Calculated properties

At the RPBE level, PbBe(OH)4 [P21] (compare: mixture) shows a volume calculated with the RPBE functional of 12.93 Å3/atom and an E_form (GGA-RPBE) of -1.255 eV per atom.

According to PBE, Rh7Sb8 [C2/m] has a total magnetic moment per atom of 0.0 μB per atom.

At the PBE level, Cr5CsTe6Se2 [C2/m] shows a calculated band-gap energy of 0.2 eV.

According to r2SCAN, Mn2PbO4 [Ama2] has a mean atomic volume of 12 Å3/atom.

At the PBE level, CuAsF7 [Imma] shows a largest atom-resolved magnetic moment of 0.65 Bohr magnetons, a magnetic polarization J of 0.00 T and an E(lowest non-FM order) − E(FM) of -29 meV per magnetic atom.

At the a Pourbaix diagram (r2SCAN, with tabulated energies of ions and oxides) level, Mo3TlTe3 [P6_3/m] shows a dissolved plus gaseous atom fraction on an O- and H-free basis (pH = 0, E = 0 V) of 57 %, a volume of oxygen-bearing solid decomposition products relative to the original volume at 0 V and pH 0 of 0.0 and an aqueous decomposition free energy ΔG_pbx at 0 V and pH 0 of 0.56 eV per atom.

At the HSE06 level, K2O2 [Cmce] shows a mean atomic volume of 19 Å3/atom. When it is measured, the volume is 19.10 Å³/atom (diffraction).

According to r2SCAN, AuLiSb [F-43m] has a total magnetic moment per atom of 0.0 μB per atom.

At the PBE level, BiPO4 [P21/m] shows a density of 5.94 g/cc, a ΔE vs. competing phases of -82 meV atom⁻¹ and a cohesive energy of 5.01 eV per atom. As measured, BiPO4 (P21/m) has a density of 6.323 g/cm³.

According to r2SCAN, HoLiF4 [I4_1/a] has a mean atomic volume of 12 Å3/atom.

At the HSE06 level, Si3B2C4S [I-4m2] shows a calculated band-gap energy of 2.0 eV.

According to PBE, InNaI4 [F222] has a density of 1.90 g/cc, a ΔE vs. competing phases of 21 meV atom⁻¹ and a cohesive energy of 2.21 eV per atom.

At the r2SCAN+U level, CrKRb2O4 [P-1] (remark: the magnetic order is undecided) shows a total magnetic moment per atom of 0.1 μB per atom.

At the HSE06 level, Li4NaF5 [R-3m] shows a calculated smallest direct gap of 10.12 eV.

According to PBE, Te2SO7 [Pmn21] has a mean atomic volume of 16 Å3/atom. In the lab, it shows a volume of 14.33 Å³/atom (diffraction).

At the HSEsol level, PbTlI3 [Cmcm] shows a calculated band-gap energy of 2.7 eV. Experiment gives it a band gap of 2.25 eV (single crystal).

At the HSEsol level, gamma-GeTe [Pnma] shows a formation energy from the elements of 0.0 eV per atom. Measurements on GeTe (R3m) find a formation enthalpy of -33.4 kJ/mol (298 K).

According to an optimally tuned hybrid with spin-orbit coupling, Sr2(ClO4)4·5H2O [C2] has a calculated band-gap energy of 10.0 eV.

At the r2SCAN+rVV10 level, Sr2CrB2O6 [C2/m] shows a formation energy from the elements of -2.8 eV per atom.

At the r2SCAN+rVV10 level, CdKCl3 [R-3] shows a density of 3.03 g/cc, a ΔE vs. competing phases of 46 meV atom⁻¹ and a cohesive energy of 3.01 eV per atom. Experimentally, CdKCl3 (E24, Pnma) has a density of 3.33 g/cm³.

At the HSE06 level, PdSe2I2Br4 [P-1] shows a calculated smallest direct gap of 2.00 eV.

At the r2SCAN level, TiCs2Te3O12 [R-3m] shows a density of 5.59 g/cc, a ΔE vs. competing phases of -104 meV atom⁻¹ and a cohesive energy of 4.33 eV per atom.

According to r2SCAN, RhAgO3 [R-3c] has a largest atom-resolved magnetic moment of 0.64 Bohr magnetons, a magnetic polarization J of 0.42 T, a magnitude of the spin polarisation of the Fermi-level density of states of 93 % and an E(lowest non-FM order) − E(FM) of 39.2 meV per magnetic atom.

According to r2SCAN, AlOsHf2 [Fm-3m] has a density of 13.40 g/cc, a ΔE vs. competing phases of 223 meV atom⁻¹, a cohesive energy of 6.51 eV per atom and an electronic DOS g(E_F) of 1.01 per eV per atom.